1. Nb₃VAs₄Te₄ (C2, no. 5), at 8 gigapascals: mBEEF total magnetic moment per atom 0.2 μB per atom
2. LaCrC₂ (Amm2, no. 38), 120-degree spiral spin configuration: SOGGA total magnetic moment per atom 0.0 μB per atom
3. inverse Heusler Mn2CoGe (F-43m), -2.25% biaxial strain in the (001) plane, other dimensions held: r²SCAN-L (remark: doubtful) total magnetic moment per atom 0.8 μB per atom; vs measured: unstrained Mn2CoGe (F-43m): saturation moment per atom = 0.7475 μB (polycrystal, 5 K, SQUID)
4. NaMnAs (P4/nmm, no. 129), at 4.5 gigapascals: PBEsol+SOC total magnetic moment per atom 0.5 μB per atom
5. Y₃TiN (Pm3̄m, no. 221): PBEsol (remark: doubtful) total magnetic moment per atom 0.5 μB per atom
6. Y₂TiPd₆ (P6/mmm, no. 191): mBEEF (remark: doubtful) total magnetic moment per atom 0.2 μB per atom
7. RhCo₂Ni (Pmm2, no. 25): rMS-RPBEl total magnetic moment per atom 1.3 μB per atom
8. V₂FeNi₅ (Cmmm, no. 65): TM total magnetic moment per atom 0.2 μB per atom
9. Co₇Al (Fm3̄m, no. 225): optB86b-vdW total magnetic moment per atom 1.2 μB per atom
10. ScAgCu2F8 (I-4), +1.2% biaxial strain in the (001) plane: PBEsol total magnetic moment per atom 0.2 μB per atom
11. Heusler NbCo₂Al: LDA total magnetic moment per atom 0.4 μB per atom; vs measured: saturation moment per atom = 0.3375 μB
12. Ti₃IrCo₂ (P3̄m1, no. 164), +1% axial strain in the [11̄00] direction: r2SCAN total magnetic moment per atom 0.4 μB per atom